Calculated properties

At the BLYP level, Li$_{2}$RuO$_{3}$ (Immm) shows an electronic density of states near the Fermi level (within about 0.2 eV) of 0.490 states/eV per atom, a spin polarization around the Fermi energy of -5.89 % and a highest spin magnetic moment among all atomic sites of 0.905 μB.

According to QSGW, ramsdellite TiO$_{2}$ (Pnma) (+2% biaxial strain parallel to (100)) has a computed band gap of 5.05 eV. In the lab, unstrained TiO2 (tetragonal) shows a band gap of 3.05 eV.

According to HSE06+D3, cinnabar (HgS) (P3$_{2}$21) (-0.75% biaxial strain parallel to (11-20)) has an energy difference ΔE with respect to the unstrained lattice of 0.434 meV per atom and an average of the two in-plane principal stresses (tension taken as positive) of -0.294 GPa.

According to DFT (LDA), C$_{5}$H$_{5}$Cl$_{3}$Zr (P2$_{1}$/m) (under an applied pressure of 1.5 GPa) has a computed band gap of 3.23 eV.

At the SG4 level, Ba$_{4}$Bi$_{2}$S (I4/mmm) (under an applied pressure of 4.5 GPa) shows a V/N of 38.2 Å³ per atom.

According to DFT-r2SCAN, gray tin (Sn) has an electronic density of states near the Fermi level (within about 0.2 eV) of 0.030 states/eV per atom.

At the PET-OMat-S (machine-learned potential) level, SnCd$_{4}$S$_{3}$Se$_{2}$ (C2/m) shows a compression modulus of 59 GPa.

According to SevenNet-l3i5 (machine-learned potential), TaCo (P4/mmm) (in the TaPd lattice) has a G$_{VRH}$ of 17.70 GPa, a Young's modulus E in the Hill approximation of 50.03 GPa, an elastic tensor component C$_{11}$ of 139.3 GPa, an elastic tensor component C$_{12}$ of 61.92 GPa, an elastic tensor component C$_{13}$ of 83.54 GPa and an elastic tensor component C$_{33}$ of 134.7 GPa.

At the DFT-HSE06 level, beta-WO$_{3}$ (Pbcn) (remark: doubtful: the result may have an error that comes from the set-up or the analysis) shows a reciprocal of the direction-averaged inverse hole effective mass of 1.790 m0.

According to DFT-PBEsol, CuNbO$_{3}$ (C2/m) has a V/N of 13.8 Å³ per atom. Experiment gives it a volume of 13.54 Å³/atom (diffraction).

According to DFT-r2SCAN, Mo3GaC2 (P63/mmc) has a V/N of 12.4 Å³ per atom.

At the PET-OMat-S (machine-learned potential) level, Lu$_{2}$S$_{3}$ (Pnma) shows a V/N of 20.3 Å³ per atom.

According to DFT-r2SCAN, Mn$_{3}$C (Pnma) has a refractive index at a wavelength of 589 nm of 3.858 and a refractive index at a wavelength of 193 nm of 1.671.

According to HSE06+D3, Nb$_{2}$O$_{5}$ (P-1) (under an applied pressure of 8 GPa) has an electron effective mass m* of 1.31 m0. In experiments on Nb2O5 (phase not stated) at ambient pressure, the electron mass is 3 m_e (density-of-states).

According to DFT-r2SCAN, Sn$_{7}$S$_{3}$SeTe$_{3}$ (R3m) has a V/N of 28.6 Å³ per atom.

According to PET-MAD-S 1.6 (machine-learned potential), AgAlClBr$_{3}$ (P1) has a lowest q = 0 optical phonon frequency ν$_{opt}$ (minus sign if imaginary) of 30.52 cm⁻¹.

At the DFT-PBEsol level, MgZrPt$_{4}$Ga$_{2}$ (Amm2) (+2% biaxial strain parallel to (001)) shows an electronic density of states near the Fermi level (within about 0.2 eV) of 0.362 states/eV per atom, an energy difference ΔE with respect to the unstrained lattice of 7.963 meV per atom and an average of the two in-plane principal stresses (tension taken as positive) of 3.938 GPa.

According to DFT-PBEsol, MoRu$_{6}$Co$_{3}$ (P3m1) (+3% biaxial strain parallel to (10-10)) has an electronic density of states near the Fermi level (within about 0.2 eV) of 1.059 states/eV per atom, a spin polarization around the Fermi energy of -10.27 %, a highest spin magnetic moment among all atomic sites of 1.558 μB, an energy difference ΔE with respect to the unstrained lattice of 36.34 meV per atom and an average of the two in-plane principal stresses (tension taken as positive) of 14.27 GPa.

According to DFT-PBEsol, Sr$_{4}$AuZn$_{3}$ (Pmm2) has an enthalpy of formation of -0.32 eV per atom.

At the DFT-r2SCAN level, FeCdGa5 (Ama2) shows an enthalpy of formation of 0.12 eV per atom.

At the WC level, Nb5Se4 (I4/m) (+3% biaxial strain in the (110) plane, other dimensions held) shows an electronic density of states near the Fermi level (within about 0.2 eV) of 0.590 states/eV per atom.

At the HLE17 level, SrCuO2 (Cmmm) shows an electronic density of states near the Fermi level (within about 0.2 eV) of 0.444 states/eV per atom.

At the DFT-PBEsol level, CaTe$_{2}$O$_{5}$ (C2/c) shows a V/N of 16.3 Å³ per atom. Experiment gives CaTe2O5 (P21/c) a volume of 16.87 Å³/atom (293 K, diffraction).

At the DFT-r2SCAN level, La$_{4}$ZnAg$_{2}$Ga (R-3m) shows a V/N of 27.4 Å³ per atom.

At the r2SCAN+SOC level, Pt$_{2}$ZnAl$_{2}$ (P-3m1) (under an applied pressure of 8 GPa) shows an electronic density of states near the Fermi level (within about 0.2 eV) of 0.287 states/eV per atom.

At the vdW-DF-C09 level, MoWB4 (R-3m) (R-3m order with 0% unlike pairs) (remark: doubtful: it includes the strain energy of another functional's geometry) shows an energy measured from that of the R-3m ordering with an unlike-pair fraction of 14% of 1.037 meV per atom.

At the MACE-MPA-0 (machine-learned potential) level, Li2LaRuO6 (Fm-3m) (remark: without LO-TO splitting) shows a maximum zone-center phonon frequency (no LO-TO splitting) of 790 cm⁻¹.

At the DFT-HSE06 level, LaLiCdAs$_{2}$ (P3m1) (-0.75% biaxial strain parallel to (0001)) shows a cell parameter a of 4.372 Å, a length of lattice vector c of 7.169 Å, a theoretical density of 5.712 g/cm³, an average distance from each atom to its closest neighbor of 2.752 Å, a d$_{min}$(Li–first shell) of 2.673 Å and a longest Li bond length in the first coordination shell of 3.091 Å.

According to DFT-HSE06, Hg3Cd2S5 (R-3m) (remark: doubtful: it includes the strain energy of another functional's geometry) has an enthalpy of formation of -0.22 eV per atom.

According to r2SCAN+SOC, ordered Mg$_{0.5}$Zn$_{0.5}$HfPt$_{2}$ (R-3m) ([0001] axis strained uniaxially by +2.4%) has an electronic density of states near the Fermi level (within about 0.2 eV) of 0.463 states/eV per atom, an energy difference ΔE with respect to the unstrained lattice of 3.874 meV per atom and an axial stress under uniaxial loading (tensile positive) of 2.762 GPa.

At the DFT-r2SCAN level, Cu$_{3}$NbSeTe$_{3}$ (R3m) shows a V/N of 25.6 Å³ per atom.

According to r2SCAN+D3(BJ), C$_{14}$H$_{12}$N$_{2}$S$_{4}$ (P-1) (under an applied pressure of 2 GPa) has a computed lowest direct bandgap of 0.879 eV.